Calculated properties

We ran rev-vdW-DF2 on hexagonal LaYRh$_6$Sn$_4$ (space group #191) and found that its atomic volume is 20.4 A^3/atom.
We ran RPBE on hexagonal SrO (space group #194) (B4-type starting model) and found that its atomic volume is 21.5 A^3/atom. In experiments on SrO (Fm-3m), the volume is 17.18 Å³/atom (diffraction).
When an atomically thin sheet of ZrVSe$_3$Te is calculated with hybrid DFT (HSE06), the net magnetic moment μ is 0.26 μ_B/atom.
When trigonal SnPtS$_2$Se$_2$ (space group #156) is calculated with PBE+D3(BJ), the formation energy is -0.41 eV atom⁻¹.
We ran DFT (PBEsol) on rhombohedral Zr$_3$Si$_3$N$_8$ (space group #146) (+2.4% (0001) biaxial strain) and found that its cell length a is 9.402 Å, its unit-cell edge length c is 6.622 Å, its density ρ is 4.619 g/cm³, its mean nearest-neighbor separation is 1.816 Å, its d$_{min}$(Si–first shell) is 1.722 Å and its longest Si–neighbour distance in the first coordination sphere is 1.853 Å.
We ran DFT (PBE) on monoclinic ZnSc$_2$Se$_2$Te$_2$ (space group #5) (using the ZnAl$_2$Se$_2$Te$_2$ cell parameters) and found that its computed E$_g$^dir is 1.469 eV.
We ran DFT-LDA on an atomically thin sheet of VSeTe and found that its largest local spin magnetic moment μ$_{spin}$ is 0.605 μB.
When BaPbZr2O6 (space group Fm-3m) is calculated with DFT (r2SCAN), the lowest zone-center optical phonon frequency (negative if imaginary) is -140.5 cm⁻¹.
When LaCoAl2 (space group Cmmm) is calculated with DFT-LDA, the near-Fermi-level density of states (DOS, window half-width ≈ 0.2 eV) is 0.966 states/eV per atom.
When orthorhombic AlBN$_2$ (space group #25) (under 6 GPa pressure) is calculated with optB88-vdW, the computed band gap E$_g$ is 2.76 eV.
We ran rev-vdW-DF2 on omega-Ti (under 2 GPa pressure) and found that its Fermi-surface average of v$_F$ is 2.338 10⁵ m/s.
When V2SSe2 (space group P-3m1) (at 2 GPa) is calculated with PBE+D3(BJ) (remark: doubtful: the run may have ended in a false, metastable or unconverged electronic or spin state), the near-Fermi-level density of states (DOS, window half-width ≈ 0.2 eV) is 0.675 states/eV per atom, the spin polarization near the Fermi level is 20.34 % and the largest local spin magnetic moment μ$_{spin}$ is 1.746 μB.
We ran WC on monoclinic CoNiAl$_2$ (space group #10) (+1.5% biaxial (010) strain at constant perpendicular cell length) and found that its net magnetic moment μ is 0.19 μ_B/atom.
When an atomically thin sheet of PtSn$_2$S$_6$ is calculated with revTPSS (remark: doubtful: it includes the strain energy of another functional's geometry), the formation energy is -0.45 eV atom⁻¹.
When ZrGeO4 (space group I-4m2) (+1.5% biaxial strain in the (110) plane) is calculated with DFT (r2SCAN), the computed band gap E$_g$ is 3.58 eV.
We ran DFT (r2SCAN) on cubic RbAu (space group #221) and found that its atomic volume is 34.4 A^3/atom. Experiment gives it a volume of 34.64 Å³/atom (diffraction).